Formula, Space group, Case, Functional, Remark, Result, expt.
cubic Li3As (lithium arsenide), "Fm-3m, no. 225", -, PW91, -, Poisson's ratio (Hill average) 0.173; longitudinal speed of sound in a polycrystal 5.360 km/s; transverse speed of sound in a polycrystal 3.370 km/s; elastic Debye temperature 451.6 K, -
hcp silver, "P63/mmc, no. 194", ε_biax = -1% in the (0001) plane, DFT-LDA, -, volume 15.9 Å³ per atom, unstrained Ag (P63/mmc): volume 17.81 Å³/atom (diffraction)
orthorhombic Ru5Ga3, "Cmmm, no. 65", -, GGA-PBE, -, formation energy -0.10 eV per atom, -
tetragonal LaNbO4 (lanthanum niobate), "P-4m2, no. 115", -, DFT-LDA, -, hole mass (harmonic mean over directions) 4.695 m_e, -
hexagonal TiMo3Te8, "P-6m2, no. 187", -, rVV10, -, lowest optical phonon at the zone centre (negative if imaginary) 14.90 cm⁻¹, -
cubic double perovskite Sr2GaSbO6, -, -, GW (G0W0@PBE), -, calculated smallest direct gap 2.697 eV, -
tetragonal HfZrO4 (HZO), "I41/a, no. 88", -, GGA-PBEsol, doubtful: it includes the strain energy of another functional's geometry, energy relative to the C2/m structure -21.76 meV/atom, -
tetragonal Ba2GaTaO6, "P4/mmm, no. 123", "(100)-plane biaxial strain: +2.4%, cell clamped out of plane", PBE+rVV10L, -, calculated band gap 1.25 eV, -
cubic TaP (tantalum phosphide), "Fm-3m, no. 225", -, r²SCAN, without LO-TO splitting, highest zone-center phonon frequency 252 cm⁻¹, "TaP (I41md): highest zone-centre phonon 411 cm⁻¹ (single crystal, Raman at room temperature)"
trigonal InBNP, "P3m1, no. 156", external pressure of 12 GPa, GGA-PBEsol, -, change in volume -7.314 %, -
MoS2 (molybdenum disulfide), -, "sheet, in-plane uniaxial ε = +1.5%, ⊥ shortest lattice translation, other dimensions kept constant", REBO (force field), without LO-TO splitting, highest zone-center phonon frequency 501 cm⁻¹, -
tetragonal KI3 (potassium triiodide), "I4/mmm, no. 139", -, PBE+D3(BJ), -, formation energy -0.97 eV per atom, KI3 (phase not stated): formation enthalpy -320.5 kJ/mol (298 K)
SnSi4Ge5, Cm, +2.4% uniaxial strain along [001], HSE, -, calculated smallest direct gap 1.163 eV, -
tetragonal EuAl4, "I4/mmm, no. 139", -, r²SCAN, -, net magnetic moment 1.41 μB per atom, "saturation moment per atom 1.4 μB (tetragonal BaAl4-type, single crystal, 1.8 K, magnetisation isotherms up to 7 T)"
B2NP, R3m, -2.4% biaxial strain in the (0001) plane, PET-OMAD-S (machine-learned potential), without LO-TO splitting, highest zone-center phonon frequency 998 cm⁻¹, -
monoclinic Ba2LaNbS6, "C2/m, no. 12", ε_biax = -0.8% in the (001) plane, GGA-PBE, -, volume 27.3 Å³ per atom, -